First-principles data

| formula | symmetry | case | method | remark | work function Φ [eV] | experimental value |
|---|---|---|---|---|---|---|
| NiO | Fm-3m | (110) surface, 8.6 Å film | optB86b-vdW | doubtful | 5.03 | NiO (NaCl type, Fm-3m): work function = 5.55 eV |
| MoSi2C3 | Imm2 | (010) surface, 19.3 Å film | PBE | - | 5.20 | - |
| Na2MgPb | P63/mmc | (10-10) surface, 17.8 Å film | PBE | - | 3.34 | - |
| orthorhombic PtSi | Pnma | (001) facet, 5.9 Å film | PBEsol | - | 4.79 | PtSi (Pnma): work function = 4.97 eV |
| NiPd2RuGe2 | P-4m2 | (001) facet, 6.5 Å film | PBEsol | - | 4.76 | - |
| ZrN | - | (10-10) slab, about 8 Å thick | PBEsol | - | 3.44 | - |
| NbTiGe4 | F222 | (110) facet, 4.3 Å film | r²SCAN | - | 4.42 | - |
| AlNi | C2/m | (100) facet, 10.7 Å film | PBEsol | - | 4.54 | AlNi (CsCl structure (B2), Pm-3m): work function = 4.81 eV ((110) face, photoemission low-energy cutoff) |
| Ni2Fe | I4/mmm | (110) facet, 3.6 Å film | AM05 | - | 4.45 | - |
| WZrC2 | P-6m2 | (11-20) facet, 9.1 Å film | PBEsol | - | 3.42 | - |
| WSiC2 | R3m | (11-20) surface, 4.7 Å film | PBE | - | 4.60 | - |
| Hf2ZrSe4Te2 | C2/m | sheet, 2 layers | vdW-DF-cx | - | 5.03 | - |
| Ga3Fe | P42/mnm | (001) facet, 9.8 Å film | AM05 | doubtful | 4.33 | - |
| Ni3Pt | C2/m | (100) facet, 8.5 Å film | PBE | - | 5.22 | - |
| SnGeSb2Te5 | Cm | (010) surface, 9.3 Å film | PBE | - | 4.67 | - |
| Li | - | (110) slab, about 10 Å thick, with Pb for the outermost Li | r²SCAN | - | 4.14 | - |
| face-centered cubic Au | - | (111) facet, 14.1 Å film | PBEsol | - | 5.21 | work function = 5.5 eV ((111) face, two-photon photoemission) |
| L10 PdFe | - | (110) facet, 9.4 Å film | PBEsol | - | 4.67 | - |
| NbTiO4 | Cmmm | (100) facet, 13.1 Å film | PBEsol | - | 4.71 | - |
| oP10-FeB4 | - | (010) facet, 5.3 Å film | PBEsol | - | 5.89 | - |
| hexagonal close-packed Re | - | (11-20) facet, 6.9 Å film | PBEsol | - | 4.71 | work function = 5.08 eV (single crystal, (11-20) face, clean surface, field emission) |
| 3R-TaS2 | R3m | sheet, 3 layers | rSCAN | - | 6.13 | TaS2 (P63/mmc): work function = 5.6 eV |
| Si3C | R3m | (11-20) facet, 6.8 Å film | RPBE | - | 4.68 | - |
| Ca2P | R-3m | (10-11) facet, 14.2 Å film | r²SCAN | - | 2.54 | - |